Computed values

monoclinic InAl₂GaSb₃As (Pm), -1% isotropic strain within the (001) plane by HSE06 → volume 28.5 A^3/atom
cubic ScMnPt₄ (F-43m) by r2SCAN → volume 17.1 A^3/atom
trigonal SnSc₄Te₇ (P-3m1) by LDA → volume 28.4 A^3/atom
monoclinic RbCrF₃ (C2/m) by HSE06 → volume 18.7 A^3/atom
ZnY2Pd3 (P4/mmm), -2% biaxial strain in the (001) plane by SG4 → volume 18.3 A^3/atom
trigonal Mg₂SSe (P3m1) by r2SCAN → volume 24.3 A^3/atom
cubic ZrCo₂In (Fm-3m) by LDA → volume 14.3 A^3/atom
tetragonal UGeO₄ (I4₁/amd) by r2SCAN → volume 13.6 A^3/atom [lab value: UGeO4 (I41/a): volume = 12.09 Å³/atom (diffraction)]
In2Al5N6As (R3m) by r2SCAN → volume 13.2 A^3/atom
tetragonal CsCu₂P (I4₁/amd), at p = 0.5 GPa by HSE06 → volume 30.3 A^3/atom
triclinic C₅₂H₆₂Si₂ (P-1), at p = 1.5 GPa by MACE-MPA-0+D3(BJ) (machine-learned potential) → volume 9.0 A^3/atom [lab value: C52H62Si2 (P-1) at ambient pressure: volume = 9.34 Å³/atom (123 K, diffraction)]
rhombohedral In₃Ga₃PAs₅ (R3), -0.5% uniaxial strain parallel to [0001] by r2SCAN → volume 25.0 A^3/atom
tetragonal Ba₂RuNbO₆ (P4/mmm), 67% unlike-species pairs, P4/mmm ordering by r2SCAN → volume 13.4 A^3/atom
Ru2P2SeS (P-1), P-1 order with 64% unlike pairs by HSE06 → volume 15.3 A^3/atom
Sc3As2Se (P-3m1) by PBEsol → volume 19.8 A^3/atom
rhombohedral Ru₃Co₂Si₅ (R-3m) by PBEsol → volume 11.8 A^3/atom